{"formula": "AsTe2", "sg": "C2/m", "case": "-2% uniaxial strain parallel to [100]", "xc": "rev-vdW-DF2", "remark": "doubtful", "computed band gap [eV]": 0.00}
{"formula": "Ca3MgZn2N2Sb2", "sg": "Pm", "case": "on the lattice of Ca3MgZn2N2As2", "xc": "HSE06", "density of states within about 0.2 eV of the Fermi level [states/eV per atom]": 0.026}
{"formula": "CeCuHf2N4", "sg": "Cmcm", "case": "ε_biax = +1.6% in the (001) plane", "xc": "PBEsol", "volume [Å³ per atom]": 12.2}
{"formula": "SbInO3", "sg": "Pnma", "xc": "WC", "remark": "doubtful: it includes the strain energy of another functional's geometry", "energy of formation [eV per atom]": -1.40}
{"formula": "PbMg2Se3", "sg": "P21/m", "xc": "PBEsol", "mean distance from the Mg site to its 6 nearest neighbours [Å]": 2.772}
{"formula": "Mg2SnCdSe4", "sg": "C2/m", "case": "-1.5% biaxial strain in the (010) plane", "xc": "PBEsol", "remark": "doubtful: the gap is so narrow that the bands may be inverted", "hole mass (harmonic mean over directions) [m_e]": 0.424}
{"formula": "FeHg2SeTe2", "sg": "C2/m", "xc": "PBEsol", "remark": "doubtful: the cells may differ in a second way, such as a distortion that only some of them made, so their differences needn't come from the stated change", "mean distance to the nearest neighbour [Å]": 2.593, "lattice constant a [Å]": 7.157, "lattice constant b [Å]": 12.52, "lattice constant c [Å]": 7.073, "β of the conventional cell [°]": 113.8, "mean distance from the Hg site to its 6 nearest neighbours [Å]": 3.016}
{"formula": "spinel Ni2GeO4", "xc": "LDA", "volume [Å³ per atom]": 9.5}
{"formula": "HfWO4", "sg": "I41md", "case": "using the IrWO4 cell parameters", "xc": "mBEEF", "density of states within about 0.4 eV of the Fermi level [states/eV per atom]": 0.345}
{"formula": "CaPt3CuB", "sg": "P6/mmm", "xc": "SevenNet-0 (machine-learned potential)", "bulk modulus [GPa]": 148}
{"formula": "In2CF2", "sg": "R-3m", "xc": "SevenNet-l3i5+D3(BJ) (machine-learned potential)", "shear modulus (Hill average) [GPa]": 29.74, "Young's modulus (Hill average) [GPa]": 76.95, "elastic constant C11 [GPa]": 169.9, "elastic constant C12 [GPa]": 72.28, "elastic constant C13 [GPa]": 34.80, "elastic constant C33 [GPa]": 52.09}
{"formula": "SrBiO3", "sg": "P21/c", "case": "+1.5% biaxial strain in the (010) plane", "lab value": "unstrained SrBiO3 (P21/c): volume = 15.38 Å³/atom (diffraction)", "xc": "r2SCAN", "volume [Å³ per atom]": 15.8}
{"formula": "CrB-type YGe", "xc": "PBEsol", "density of states within about 0.2 eV of the Fermi level [states/eV per atom]": 0.501, "mean Fermi velocity [10⁵ m/s]": 4.732, "shear modulus (Hill average) [GPa]": 58.98, "Young's modulus (Hill average) [GPa]": 144.3, "Poisson's ratio (Hill average)": 0.224, "longitudinal speed of sound in a polycrystal [km/s]": 5.215}
{"formula": "MnCo2Ga3", "sg": "P4/mmm", "case": "at 4 GPa", "xc": "PBEsol", "volume [Å³ per atom]": 11.6}
{"formula": "ZrTaGaC", "sg": "P-3m1", "xc": "PBEsol", "energy of formation [eV per atom]": -0.68}
{"formula": "Ta4RuCo7", "sg": "P2/m", "xc": "PBEsol", "energy of formation [eV per atom]": -0.23}
{"formula": "Co2Sn3", "sg": "P-4c2", "case": "ε_biax = -1% in the (001) plane", "xc": "PBEsol", "strain normal to the (001) plane [%]": 0.953}
{"formula": "Ag2Te2O7", "sg": "Imma", "case": "ε_biax = -0.75% in the (001) plane", "lab value": "Ag2Te2O7 (Imma): a = 7.266, b = 10.143, c = 7.602 Å (on the paper's own axes)", "xc": "r2SCAN", "lattice constant a [Å]": 7.236, "lattice constant b [Å]": 10.14, "lattice constant c [Å]": 7.641, "density [g/cm³]": 6.905, "mean distance to the nearest neighbour [Å]": 1.990, "shortest distance from Ag to its first shell of neighbours [Å]": 2.344}
{"formula": "ZrB", "sg": "Pnma", "lab value": "ZrB (cubic, Fm-3m): density = 6.7 g/cm³ (theoretical density)", "xc": "r2SCAN", "density [g/cm³]": 6.234, "mean distance to the nearest neighbour [Å]": 2.207, "lattice constant a [Å]": 6.624, "lattice constant b [Å]": 3.253, "lattice constant c [Å]": 5.044, "mean distance from the Zr site to its 7 nearest neighbours [Å]": 2.600}
{"formula": "LaCoGe", "sg": "P4/nmm", "case": "ε_biax = -1.5% in the (001) plane", "xc": "PBEsol+DMFT", "largest lasting moment of a d shell in the paramagnet [μB]": 0.362, "largest instantaneous moment of a d shell [μB]": 1.450, "mass enhancement of the quasiparticles": 1.606}
{"formula": "TiV2AlC2", "sg": "P63/mmc", "xc": "r2SCAN", "density of states within about 0.4 eV of the Fermi level [states/eV per atom]": 0.417, "shear modulus (Hill average) [GPa]": 148.7, "Young's modulus (Hill average) [GPa]": 357.4, "elastic constant C11 [GPa]": 391.6, "elastic constant C12 [GPa]": 101.0, "elastic constant C13 [GPa]": 112.5}
{"formula": "α-Bi2O3", "case": "ε_biax = +1.5% in the (001) plane", "lab value": "unstrained Bi2O3 (β, tetragonal, P-421c): band gap = 2.58 eV", "xc": "HSE06", "computed smallest direct gap [eV]": 3.587}
{"formula": "Ca3V2O8", "sg": "C2/m", "lab value": "Ca3V2O8 (R3c): optical gap = 3.55 eV (powder, UV-vis diffuse reflectance onset)", "xc": "evGW@r2SCAN", "computed smallest direct gap [eV]": 7.190}
{"formula": "CaC2", "sg": "I4/mmm", "case": "at 8 GPa", "lab value": "CaC2 (P-1) at ambient pressure: volume = 16.32 Å³/atom (diffraction)", "xc": "PBEsol+D3(BJ)", "volume [Å³ per atom]": 13.5}